Computed values

- phenacite-type germanium nitride(0001) slab, 7.8 Å thick film: PBE+D3 E_vac − E_CBM 5.2 eV
- ZrPtS2Te2 [Pm, monoclinic], ultrathin sheet, 1-layer slab: r2SCAN theoretical VBM–CBM gap 0.0 eV
- ordered W0.5Mo0.5Se2 [C2/m, monoclinic], ultrathin sheet, 1-layer slab: PBE+D3(BJ) theoretical Eg^dir 1.525 eV [experiment: bulk W0.5Mo0.5Se2 (alloy, P63/mmc): smallest direct gap 1.6 eV (80 K, reflectance)]
- CuPt-ordered In0.5Ga0.5Sb, point defect Sn_In, 14.3% Sn doping: r2SCAN density of states within about 0.4 eV of the Fermi energy 0.123 states/eV per atom
- BiSb5Te9 [Cm, monoclinic]: r2SCAN+D3(BJ) lattice parameter a 22.35 angstrom, b 4.296 angstrom, cell parameter along the c axis 11.47 angstrom, density 6.572 g/cm³, nearest-neighbor distance averaged over all atoms 3.031 angstrom, β (conventional cell) 115.6 degrees
- vanadium nitride (VN) [F-43m, cubic], (110) face, 4.6 Å thick film: MACE-MPA-0 (machine-learned potential) surface energy γ 1.2 J/m2
- ScMnAu4(010) slab [C2/m, monoclinic], 5.4 Å thick film: LDA density of states within about 0.2 eV of the Fermi energy 0.675 states/eV per atom, spin polarization near EF -8.36 %, largest single-site spin moment (m_max) 4.042 μ_B
- monoclinic sodium hydroxide(010) slab, 5.1 Å thick film: PBEsol E_vac − E_CBM 1.7 eV
- famatinite Cu3SbS4 [I-42m]: PBEsol density of states within about 0.4 eV of the Fermi energy 0.322 states/eV per atom
- Cd2MgZn3O6 [P1, triclinic]: PBEsol hole effective mass (harmonic mean over directions) 0.379 m_e, enthalpy of mixing ΔH_mix from the R3 end members CdZn2O3 and CdMg2O3 -1.494 meV atom⁻¹
- orthorhombic arsenic: LDA density of states within about 0.2 eV of the Fermi energy 0.093 states/eV per atom
- BaAg2SnS4 [I222], Fe substituting for Sn, 1 in 4: PBEsol substitution energy E_sub 1.0 eV
- lithium calcium germanate (Li2CaGeO4) [I-42m, tetragonal], (100) face, 10.3 Å thick film: PBE ionization potential (IP) 7.0 eV
- InGaNAs [R3m, rhombohedral]: PET-OMat-S (machine-learned potential) V/N 20 Å^3/atom
- Al2S3 [R-3c], neutral S-on-Al antisite, 30-atom cell: r2SCAN net μ_spin per cell 1 μ_B, largest single-site spin moment (m_max) 0.292 μ_B
- In2S2Se [C2], (100) surface, 19.8 Å film: rVV10 ionization potential (IP) 6.0 eV
- CoRuSi4 [P4/mmm, tetragonal]: PBEsol density of states within about 0.4 eV of the Fermi energy 0.428 states/eV per atom
- BaCd2Sb2(10-11) slab [P-3m1, trigonal], 3.7 Å thick film: PBE ionization potential (IP) 3.9 eV
- copper (Cu), (001) face, 8.9 Å thick film: r2SCAN+rVV10 density of states within about 0.2 eV of the Fermi energy 0.309 states/eV per atom
- wurtzite SiGe [P63mc]: r2SCAN V/N 21 Å^3/atom
- CoCuAl [I4mm]: WC theoretical VBM–CBM gap 0.0 eV
- chalcopyrite copper gallium diselenide: PBE+D3(BJ) (remark: doubtful: it includes the strain energy of another functional's geometry) formation enthalpy -0.4 eV/atom [experiment: formation enthalpy -316.6 kJ/mol, or -0.8203 eV/atom]
- Al2Ga2P2AsSb(010) slab [Cm, monoclinic], 10.0 Å thick film: PBEsol surface energy γ 0.7 J/m2
- K2Au2GeSe4, (010) film, about 10 Å thick (on the ordered crystal's own axes), with Te for the outermost Se: r2SCAN ionization potential (IP) 5.3 eV
- ZrTi3S5O3 [Amm2, orthorhombic]: PBE+U V/N 18 Å^3/atom
- NaBiSe2(001) slab [Fd-3m, cubic], 12.1 Å thick film: PBE surface energy γ 0.2 J/m2
- KInGa2 [Fm-3m, cubic]: MACE-MPA-0 (machine-learned potential) formation enthalpy 0.0 eV/atom
- In2AlGaAs3Sb [Pm, monoclinic], neutral point defect In_Sb, 32 atoms per supercell, pure elements as reference: LDA formation energy 1.2 eV
- Mg3Sc(111) slab [Pm-3m, cubic], 10.3 Å thick film: r2SCAN density of states within about 0.2 eV of the Fermi energy 0.880 states/eV per atom
- WMoS2Se2 [Cm, monoclinic], ultrathin sheet, 2L: r2SCAN (remark: doubtful) E_vac − E_CBM 3.9 eV
- TaWMo [P3m1, trigonal]: MACE-MPA-0 (machine-learned potential) V/N 17 Å^3/atom
- ordered In2S1.5Te1.5 [Cm, monoclinic]: PET-OMat-S+D3(BJ) (machine-learned potential) softest optical mode frequency at q = 0 (negative if unstable) 22.00 1/cm